Computed values

r²SCAN gives Sm2MoMn3Ge4 in Pm a bulk modulus of 84 GPa.
r²SCAN predicts that B6O (boron suboxide) in Cmcm has a bulk modulus of 236 GPa. In the lab, B6O (R-3m) shows a bulk modulus of 180 GPa.
r²SCAN predicts that MgBeSiC2 in P3m1 has a bulk modulus of 167 GPa.
r²SCAN gives V2Mn in I4/mmm a bulk modulus of 84 GPa.
r²SCAN gives Ba10Ni5O17 in Immm a bulk modulus of 88 GPa.
r2SCAN+D4 predicts that GeSe in R-3m has a bulk modulus of 30 GPa. Experiment gives GeSe (Pnma) a bulk modulus of 37.9 GPa.
r2SCAN+U predicts that SrNiIrO6 in P312 has a bulk modulus of 112 GPa.
r²SCAN gives W19MoSi4 in Pmmm a bulk modulus of 297 GPa.
r2SCAN+U predicts that Ni3(PO4)2 (nickel phosphate) in P2_1/c has a bulk modulus of 91 GPa.
r2SCAN+U predicts that Li2FeV(P2O7)2 in P1 has a bulk modulus of 69 GPa.
r2SCAN+rVV10 predicts that ThSi (thorium monosilicide) in Fm-3m has a bulk modulus of 92 GPa.
r²SCAN predicts that V2Fe2C3 in C2/m has a bulk modulus of 214 GPa.
r2SCAN+rVV10 predicts that Hg3Cd4Te6I2 in P3m1 has a bulk modulus of 27 GPa.
r²SCAN predicts that B3C3N2 in P-4m2 has a bulk modulus of 378 GPa.
GGA-PBEsol predicts that LaCoC in P4_2/mmc has a bulk modulus of 132 GPa.
r²SCAN gives Lu2Co15Ru2 in R-3m a bulk modulus of 177 GPa.
r²SCAN predicts that Rh2MnAl in P4/mmm has a bulk modulus of 192 GPa.
r2SCAN+rVV10 gives In2Te5(I) in Cc a bulk modulus of 19 GPa.
r²SCAN predicts that Ni12Ga7GeAs4 in Pm has a bulk modulus of 144 GPa.
r²SCAN gives LaFe4Sb12 in Im-3 a bulk modulus of 73 GPa. Experimentally, it has a bulk modulus of 89 GPa (skutterudite, 298 K, 99% dense).
r2SCAN+rVV10 gives SrI2Br4 in I4_1/a a bulk modulus of 28 GPa.
GGA-PBEsol predicts that Nb8Co4C9 in C2/m has a bulk modulus of 256 GPa.
r2SCAN+U gives FeOsO4 in Pnc2 a bulk modulus of 227 GPa.
r2SCAN+U predicts that GaV3O8 in Cm has a bulk modulus of 149 GPa.
GGA-PBEsol predicts that Ti3Nb2Mn6Al in P-3m1 has a bulk modulus of 214 GPa.
r²SCAN gives VN (vanadium nitride) in P6_3/mmc (non-spin-polarized) a bulk modulus of 344 GPa. Experiment gives VN (Fm-3m) a bulk modulus of 267.7 GPa (film, from elastic constants measured by line-focus acoustic microscopy).
r2SCAN+U predicts that La2CuNiO5 in C2/c has a bulk modulus of 127 GPa.
r2SCAN+U predicts that Li3Fe2SbO6 in Cm has a bulk modulus of 107 GPa.
r²SCAN predicts that BaIn2Ge6As2 in P6_3/mmc has a bulk modulus of 58 GPa.
r²SCAN gives Na2GeS3 in Cmc2_1 a bulk modulus of 30 GPa.
r²SCAN predicts that FeGa2Ge in P4_2/mnm has a bulk modulus of 110 GPa.
r2SCAN+U predicts that HgNi3XeO8 in R-3m has a bulk modulus of 83 GPa.